DFT results

TiMoCo6 in P-6m2 | LDA | density of states within about 0.2 eV of the Fermi energy: 0.995 states/eV per atom
SbInSeTe2, sheet | PBEsol (remark: doubtful) | ionization potential: 4.81 eV
MgCdAsCl in P-6m2 | PW91 | bulk modulus: 44 GPa
NaYS2 in R-3m | PBE | atomic volume: 22.9 Å^3/atom; vs experiment: volume = 22.49 Å³/atom (302 K, diffraction)
Li2TaNbO6 in C2, -1% uniaxial strain along [010] | PBE (remark: doubtful) | orientationally averaged effective hole mass (harmonic average): 1.508 m0
ZnSnAs2 in R3m | SevenNet-l3i5 (machine-learned potential) | ΘD (elastic): 202.4 K; vs experiment: ZnSnAs2 (chalcopyrite, I-42d): Debye temperature = 271 K
Li2SnN2 in P-3m1, +1.5% uniaxial strain along [0001], other dimensions held | PET-OMat-S (machine-learned potential) | energy relative to the unstrained structure: 1.136 meV/atom | uniaxial normal stress (compression negative): 2.264 GPa
In2GaTlTe6 in P-6m2 | PBEsol | atomic volume: 34.0 Å^3/atom
ordered HgS0.25Se0.75 in P3m1, +1.2% biaxial strain in the (0001) plane | r2SCAN | relative change in the (0001) interplanar spacing: -1.048 %
MgAl2S4 in Fd-3m, +1% biaxial strain in the (001) plane | PBE | atomic volume: 19.4 Å^3/atom; vs experiment: unstrained MgAl2S4 (Pnma): volume = 19.10 Å³/atom (diffraction)
Cu2InGaO4 in P-6m2, +1.5% uniaxial strain along [0001], other dimensions held | r²SCAN+D4 | energy relative to the unstrained structure: 3.643 meV/atom | uniaxial normal stress (compression negative): 6.313 GPa
ordered Cd0.5Hg0.5Se in P3m1, on the lattice of CdHgS2 | HSE06 | computed lowest direct band-gap energy E_dir: 0.816 eV
NiZnSn2 in P-3m1 | PET-OMat-S (machine-learned potential) | heat of formation: -0.16 eV per atom
BaPd2As2 in C2/m | AM05 | computed band-gap energy: 0.00 eV; vs experiment: BaPd2As2 (P4/mmm): band gap = 0 eV (a metal, no gap)
HfZr2TiO8 in Cm | PW91 | electron effective mass: 1.04 m0
wurtzite AlN in P63mc, -3% uniaxial strain along [11-20] | GW (G0W0 from PBE) | computed lowest direct band-gap energy E_dir: 5.848 eV; vs experiment: unstrained AlN (wurtzite, P63mc): band gap = 6.23 eV
HfO2 in P-3m1, +5.4% shear strain between [11-20] and [0001] | GW (G0W0 from PBE) | computed lowest direct band-gap energy E_dir: 6.793 eV; vs experiment: unstrained HfO2 (monoclinic, P21/c): smallest direct gap = 5.61 eV (powder, 300 K, diffuse reflectance)
Sr2HgB2O6 in R-3m, -1% biaxial strain in the (0001) plane | HSE06@PBE | computed lowest direct band-gap energy E_dir: 3.167 eV
BN, sheet, +0.75% biaxial strain in its plane | MS2 | lowest zone-center optical phonon frequency (negative if imaginary): 813.8 cm^-1
CuAu-type NiPt | PBEsol | (ρλ)_ab: 4.630 10⁻¹⁶ Ω m² | ρλ product along [001]: 3.357 10⁻¹⁶ Ω m²
Th2InH4 in I4/mcm | r2SCAN | heat of formation: -0.56 eV per atom
ordered Ta0.375Nb0.625N in P3m1, -1.5% biaxial strain in the (0001) plane | PET-OMat-S (machine-learned potential) | energy relative to the unstrained structure: 11.71 meV/atom | average in-plane stress (tensile positive): -11.59 GPa
InS in P6_3/mmc, started as NiAs type | optB86b-vdW | heat of formation: -0.51 eV per atom; vs experiment: InS (Pnnm): formation enthalpy = -0.7157 eV/atom (298.15 K)
CoNiSi4 in R-3m, -1.5% uniaxial strain along [0001] | rev-vdW-DF2 | atomic volume: 12.8 Å^3/atom
Ta4MoN4Cl4 in P3m1 | LAK (remark: doubtful: it includes the strain energy of another functional's geometry) | heat of formation: -0.64 eV per atom
Si2CGe in Pm | PBEsol | cell parameter a: 6.213 Å | unit-cell edge length b: 3.403 Å | c-axis lattice parameter: 8.438 Å | density ρ: 3.931 g/cm³ | nearest-neighbor distance averaged over all atoms: 2.027 Å | ∠(a, c) of the conventional cell: 90.11 degrees
ordered Sn0.5Ge0.5C4 in R3m | rev-vdW-DF2 | heat of formation: 1.17 eV per atom
Au5CuSn6 in P-3m1, -0.8% biaxial strain in the (0001) plane | PBEsol | atomic volume: 21.6 Å^3/atom
Cd2AsH in P4/mmm | r2SCAN | density of states within about 0.2 eV of the Fermi energy: 0.183 states/eV per atom | Fermi velocity averaged over the Fermi surface: 8.149 10⁵ m/s | isotropic shear modulus μ (Hill approximation): 11.89 GPa | aggregate Young's modulus Y (VRH): 33.70 GPa | c11: 82.43 GPa | c12: 79.19 GPa
WVSe4 in P-6m2 | LDA (remark: doubtful: it includes the strain energy of another functional's geometry) | heat of formation: -0.65 eV per atom
Ti2V2Si3Ge in Pm | PET-OMat-S (machine-learned potential) (remark: without LO-TO splitting) | top zone-centre optical mode: 463 cm^-1
Ca2TiSbO6 in P4/mmm | PBE | density of states within about 0.2 eV of the Fermi energy: 0.115 states/eV per atom